Formula; Space group; measured; Method; Remark; Result
Al0.6875Ga0.3125N/AlN on Al0.375Ga0.625N(10−10); -; -; HSE06 + spin-orbit coupling; -; "CBO (AlN relative to Al0.6875Ga0.3125N) 0.459 eV; calculated band gap E_g of Al0.6875Ga0.3125N 4.55 eV; calculated band gap E_g of AlN 5.37 eV"
bilayer with W0.75Mo0.25Se2 on top of MoSSe; -; -; HSE06 with r²SCAN's spin-orbit shift; -; "calculated band gap E_g of MoSSe 1.94 eV; calculated band gap E_g of W0.75Mo0.25Se2 1.74 eV"
RuAl(110)/Ca-terminated CaZrO3(010) stack; -; -; r²SCAN+rVV10 with HSE06 band edges; -; barrier height Φ_Bn 1.99 eV
F-43m CdS(110)/F-43m TiNiSn(110) interface; -; -; r²SCAN+rVV10; -; "work of separation W_sep 2.12 J/m²; d_min (film–substrate) 2.23 Å; interface dipole Δ 0.309 eV"
In0.75Ga0.25As/In0.125Al0.875As0.25Sb0.75 on InAs(110); -; -; HSE06 + spin-orbit coupling; -; "CBO (In0.125Al0.875As0.25Sb0.75 relative to In0.75Ga0.25As) 1.38 eV; VBO (In0.75Ga0.25As relative to In0.125Al0.875As0.25Sb0.75) -0.105 eV; calculated band gap E_g of In0.75Ga0.25As 0.174 eV; calculated band gap E_g of In0.125Al0.875As0.25Sb0.75 1.45 eV"
Ga0.3125Al0.6875N/Ga0.875Al0.125N heterostructure on GaN(0001); -; -; HSE06 + spin-orbit coupling; this method failed a lab check: barrier for holes; VBO (Ga0.3125Al0.6875N relative to Ga0.875Al0.125N) -0.297 eV
Ir(001) on ScPO4(100) (zircon structure); -; -; r²SCAN+rVV10; -; metal–substrate distance 1.96 Å
SnInNi3; R-3m; -; DFT (r2SCAN); -; formation energy from the elements -0.19 eV per atom
Pnma NaMgF3(001) on Pnma K2SO4(001); -; -; r²SCAN+rVV10 with HSE06 band edges; -; "VBO (NaMgF3 relative to K2SO4) -1.87 eV; CBO (NaMgF3 relative to K2SO4) 0.161 eV"
R-3m MgCN2(01-12) on P21/c HfO2(10-1); -; -; r²SCAN+rVV10; -; "work of separation W_sep 1.58 J/m²; d_min (film–substrate) 1.92 Å; interface dipole Δ -0.851 eV"
h-WO3; P6/mmm; WO3 (P6/mmm): band gap 2.81 eV (nanostructure, UV-vis diffuse reflectance); DFT (r2SCAN); -; calculated VBM–CBM gap 0.97 eV
P6_3/mmc Ru(10-11)/Cm ScAl3N4(010) [wurtzite (11-20)] interface; -; -; r²SCAN+rVV10 with HSE06 band edges; this method failed a lab check: a barrier's change between two metals on one substrate; "barrier height Φ_Bn 2.47 eV; barrier height Φ_Bp 2.57 eV"
P63mc ZnO(11-20) on I-42d CuGaS2(101); -; -; r²SCAN+rVV10 with HSE06 band edges; -; "VBO (ZnO relative to CuGaS2) -1.60 eV; CBO (ZnO relative to CuGaS2) -1.27 eV"
R-3 NaBiO3(0001)/P-31m BaSb2O6(11-20) interface; -; -; r²SCAN+rVV10; -; "work of separation W_sep 0.615 J/m²; d_min (film–substrate) 2.27 Å; interface dipole Δ -1.05 eV"
Fm-3m KCl(110)/Ia-3d Y3Al5O12(110) interface, fit 2; -; -; r²SCAN+rVV10; -; d_min (film–substrate) 2.32 Å
interface between Ca5Ge3 and SiGe(001); -; -; DFT (r2SCAN); -; γ_int 0.158 J/m²
Al9Pd4O16; P-3m1; -; DFT (r2SCAN); -; volume per atom 9.9 A^3/atom
Fm-3m LiI(110)/R3m CsGeI3(11-20) interface; -; -; r²SCAN+rVV10; -; "work of separation W_sep 0.227 J/m²; d_min (film–substrate) 2.97 Å; interface dipole Δ 0.223 eV"
P4_2/mnm ZnF2(100) on C2/m In2Ge2O7(111); -; -; r²SCAN+rVV10 with HSE06 band edges; -; "VBO (ZnF2 relative to In2Ge2O7) -1.68 eV; CBO (ZnF2 relative to In2Ge2O7) 0.600 eV"
Fm-3m Cu(111)/Pm-3m TmAu(111) interface; -; -; r²SCAN+rVV10; -; "work of separation W_sep 2.68 J/m²; d_min (film–substrate) 2.59 Å; contact potential difference (CPD) 1.30 eV"
monolayer WS2 on As(0001); -; -; r²SCAN+rVV10; -; "W_ad (unrelaxed) 0.264 J/m²; interlayer spacing at the contact 3.40 Å; work function Φ of the contact 4.53 eV; VL shift on addition of the two-dimensional layer -0.0858 eV"
In0.625Ga0.375As0.8125P0.1875/Al0.5625In0.4375As heterostructure on InP(001); -; -; HSE06 + spin-orbit coupling; -; "CBO (Al0.5625In0.4375As relative to In0.625Ga0.375As0.8125P0.1875) 0.580 eV; VBO (In0.625Ga0.375As0.8125P0.1875 relative to Al0.5625In0.4375As) 0.222 eV; calculated band gap E_g of In0.625Ga0.375As0.8125P0.1875 0.725 eV; calculated band gap E_g of Al0.5625In0.4375As 1.53 eV"
amorphous Lu0.7Al0.3O1.5 on 4H-SiC; -; -; DFT (r2SCAN); a learned potential made the glass; "insulator mass density ρ 7.57 g cm⁻³; high-frequency dielectric constant of the insulator 3.36"
C2/m Al2O3(100) on Fm-3m CrN(100); -; -; r²SCAN+rVV10 with HSE06 band edges; -; "VBO (Al2O3 relative to CrN) -3.23 eV; CBO (Al2O3 relative to CrN) 1.79 eV"
AlVMn2; Fm-3m; -; DFT (r2SCAN); -; volume per atom 13.9 A^3/atom
Fm-3m AgBr(100) on C2/c Ba2ZnO3(001); -; -; r²SCAN+rVV10 with HSE06 band edges; -; "VBO (AgBr relative to Ba2ZnO3) 1.06 eV; CBO (AgBr relative to Ba2ZnO3) -1.47 eV"
F-43m GaAs(111)B on R-3m Th3N4(0001); -; -; r²SCAN+rVV10 with HSE06 band edges; -; "VBO (GaAs relative to Th3N4) 0.786 eV; CBO (GaAs relative to Th3N4) -0.143 eV"
Pmmn Cu3Sn(100)/P6_3mc AlN(11-20) interface; -; -; r²SCAN+rVV10; this method failed a lab check: work of separation; work of separation W_sep 1.56 J/m²
β-Ga1.75Al0.25O3/β-AlGaO3 heterostructure on β-Ga1.75Al0.25O3(001); -; -; a dielectric-dependent hybrid + spin-orbit coupling; this method failed a lab check: barrier for holes; VBO (β-Ga1.75Al0.25O3 relative to β-AlGaO3) 0.0850 eV
P6_3mc AlN(11-20) on F-43m BeSe(110); -; -; r²SCAN+rVV10 with HSE06 band edges; -; "VBO (AlN relative to BeSe) -2.21 eV; CBO (AlN relative to BeSe) 0.0937 eV"
Pm-3m KTaO3(110) on P21/c LaTaO4(100); -; -; r²SCAN+rVV10; -; "work of separation W_sep 1.18 J/m²; d_min (film–substrate) 2.47 Å; interface dipole Δ -1.08 eV"
NbHfS; Pnma; -; DFT (r2SCAN); -; "density 10.11 g cm⁻³; E_compound − E_competing phases 220 meV/atom; cohesive energy per atom 6.16 eV per atom; N(E_F) 0.49 per eV per atom"